Computed values

According to MACE-MPA-0 (machine-learned potential), LaNiSi (I41md) has a cell volume per atom of 20.5 Å³/atom. At the PBE level, La₂SSe₂ (P6̄m2) (+2.4% biaxial strain in the (10-10) plane) shows an energy relative to the unstrained structure of 7.528 meV atom⁻¹ and an average of the two in-plane principal stresses (tension taken as positive) of 1.416 GPa. At the rev-vdW-DF2 level, CrVAs₂Cl₂ (P6̄m2) (-0.5% uniaxial strain along [11-20]) (remark: doubtful) shows a cell volume per atom of 17.9 Å³/atom. At the PBE level, Ta₅MoC₆ (C2/m) (at 20 GPa) shows a D(E) averaged from about 0.4 eV below to about 0.4 eV above E_F of 0.325 states/eV per atom. At the rev-vdW-DF2 level, WMo₃O₈ (P6̄m2) shows an a-axis lattice constant of 2.821 Å, a lattice parameter c of 19.99 Å, a ρ of 7.228 g cm⁻³, an average distance from each atom to its closest neighbor of 2.040 Å, a smallest first-neighbour distance of tungsten of 2.048 Å and a longest W–neighbour distance in the first coordination sphere of 2.048 Å. In the lab, Pb0.5Sr0.5TiO3 (alloy) shows an optical gap of 3.55 eV (film). At the HSE06 level, SrPbTi₂O₆ (Imm2) (remark: doubtful: the step to a band edge, which was taken from another method's bands, may not hold here) shows a computed E_gap of 3.60 eV. According to r2SCAN, Ag₇VO₆ (R3) has a magnetization M of 0.00 Bohr magnetons per atom. At the r2SCAN level, zinc-blende aluminum monophosphide (+1.6% uniaxial strain along [110]) shows a cell volume per atom of 20.7 Å³/atom. According to r2SCAN, platinum monobismuthide (P6₃/mmc) (on the lattice of PtSn) has a D(E) averaged from about 0.2 eV below to about 0.2 eV above E_F of 0.400 states/eV per atom and a mean carrier speed at the Fermi energy of 9.694 10⁵ m/s. In the lab, ZrO2 (monoclinic, P21/c) at ambient pressure shows a highest zone-centre phonon of 753 cm⁻¹ (powder, Raman spectroscopy). At the PBE level, cubic zirconium(IV) oxide (Fm3̄m) (at 6 GPa) (remark: without LO-TO splitting) shows a top zone-centre optical mode of 569 cm^-1. In the lab, Pb2O3 (P21/c) shows a formation enthalpy of -491.7 kJ/mol, or -1.019 eV/atom (298 K). At the MACE-MPA-0 (machine-learned potential) level, dilead trioxide (Cmcm) (remark: doubtful: it includes the strain energy of another functional's geometry) shows a formation enthalpy of -1.11 eV atom⁻¹. At the PBE level, Fe2Co2N (P4/mmm) (-1.2% biaxial strain in the (001) plane) shows a strain component in the direction normal to (001) of 0.781 %. According to PBEsol, LuOCl (P4/nmm) has a ρ of 8.012 g cm⁻³, an average distance from each atom to its closest neighbor of 2.451 Å, an a-axis lattice constant of 3.804 Å, a lattice parameter c of 6.487 Å and a mean distance d_avg of the 4 nearest atoms from the Lu site of 2.195 Å. According to EAM (force field), PtCoCu₂ (R3m) has a bulk modulus K of 144 GPa. According to PBE, Hf2NbCr2C5 (R3m) (spins alternating (10-10) planes) has a ρ of 9.535 g cm⁻³ and an average distance from each atom to its closest neighbor of 2.175 Å. According to PBE, Mn₇FeNi₈ (Fmmm) has a magnetization M of 2.15 Bohr magnetons per atom. At the SevenNet-l3i5 (machine-learned potential) level, an isolated sheet of tungsten(IV) selenide (-0.5% biaxial strain in its plane) shows an energy relative to the unstrained structure of 0.710 meV atom⁻¹ and an avg. in-plane σ_2D (tension > 0) of -0.718 N/m. At the r2SCAN+D3(BJ) level, W₄S₃Se₅ (P3m1) (-1% biaxial strain in the (0001) plane) shows a direction-averaged hole mass m_h (harmonic mean) of 0.872 mₑ, an energy relative to the unstrained structure of 3.457 meV atom⁻¹ and an average of the two in-plane principal stresses (tension taken as positive) of -2.784 GPa. Measurements on LaAs (Fm-3m) find a formation enthalpy of -73 kcal/mol (NaCl structure). According to PET-MAD-S 1.6 (machine-learned potential), rock-salt lanthanum monoarsenide (Fm3̄m) has a formation enthalpy of -1.83 eV atom⁻¹. According to PBE, antiperovskite La₃AlC has a D(E) averaged from about 0.2 eV below to about 0.2 eV above E_F of 0.790 states/eV per atom. At the CHGNet 0.3.0 (machine-learned potential) level, TiCoGa5 (P4/mmm) (at 12 GPa) shows a cell volume per atom of 14.0 Å³/atom. At the PBE level, TaV₂MoO₆ (R3) (remark: doubtful) shows an a-axis lattice constant of 5.006 Å, a lattice parameter c of 15.15 Å, a ρ of 7.195 g cm⁻³ and an average distance from each atom to its closest neighbor of 2.037 Å. At the PBE level, Ba₂SbI (P4/mmm) (+0.8% biaxial strain in the (001) plane) shows an a-axis lattice constant of 5.114 Å, a lattice parameter c of 7.007 Å, a ρ of 4.741 g cm⁻³, an average distance from each atom to its closest neighbor of 3.504 Å, a smallest first-neighbour distance of barium of 3.504 Å and a longest Ba–neighbour distance in the first coordination sphere of 3.616 Å. At the PBE level, Cu₂HgSnSe₄ (I4̄) (+1% biaxial strain in the (001) plane) shows a strain component in the direction normal to (001) of -1.284 %. At the LAK level, rutile germanium(IV) oxide (remark: doubtful: it includes the strain energy of another functional's geometry) shows an E − E(Ima2) of -127.7 meV atom⁻¹. According to CHGNet 0.3.0 (machine-learned potential), MgZn5Se3Te3 (P3m1) (+1.12% shear strain between [11-20] and [0001]) has an energy relative to the unstrained structure of 0.051 meV atom⁻¹ and a τ_shear of 0.052 GPa. At the PBEsol level, Sn₃S₂Se (P3̄m1) shows a cell volume per atom of 24.5 Å³/atom. At the PBEsol level, Y₃AlN₄ (R3̄m) shows a computed smallest direct gap of 1.072 eV. According to PBE, a sheet of Ga3TeSeS has an E_vac − E_VBM of 5.40 eV. According to MACE-MPA-0 (machine-learned potential), ReMoO₆ (Pmm2) (-3% uniaxial strain along [010]) has an energy relative to the unstrained structure of 14.89 meV atom⁻¹ and a σ (uniaxial, tension positive) of -10.45 GPa. According to AM05, LaAu₂ (P6/mmm) (remark: without LO-TO splitting) has a top zone-centre optical mode of 133 cm^-1. Measurements on TiTe2 (P-3m1) find a volume of 26.76 Å³/atom (diffraction). At the PBEsol level, 1T-TiTe2 (P-3m1) shows a cell volume per atom of 25.4 Å³/atom.